First-principles data

Task: estimate the r²SCAN result for HfSiC2 [R3m, No. 160] (+0.5% uniaxial strain along [1-100]) (remark: doubtful).
Answer: hole effective mass (harmonic mean over directions) 1.095 m_0

Q: What does r²SCAN give for BiHg2I [P3m1, No. 156]?
A: The computed energy band gap is 0.00 eV.

Task: estimate the PBEsol result for cadmium telluride (-2% biaxial strain in the (001) plane).
Answer: computed energy band gap 0.62 eV
When unstrained CdTe (F-43m) is measured, the band gap is 1.5 eV (single crystal, 300 K, photoacoustic absorption edge).

Q: What does PBE give for a 2D form of Hf3Se5Te (-2.4% biaxial strain in its plane) (remark: doubtful)?
A: The near-Fermi-level density of states (DOS, window half-width ≈ 0.2 eV) is 0.145 states/eV per atom.

Q: What does rev-vdW-DF2 give for TiNiP2S6 [C2]?
A: The atomic volume is 19.0 Å^3/atom.

Task: estimate the PBEsol+D3(BJ) result for KF [Fm-3m] (+2.4% biaxial strain in the (111) plane).
Answer: ΔE vs. the undeformed cell 3.537 meV/atom and mean biaxial stress (tension positive) 1.274 GPa

Task: estimate the LDA result for TiTaO4 [P-421m, No. 113] (remark: doubtful: it includes the strain energy of another functional's geometry).
Answer: ΔHf -3.42 eV/atom

Q: What does PBE+U give for VCoLiF6 [P321, No. 150]?
A: The largest on-site spin moment is 2.800 Bohr magnetons.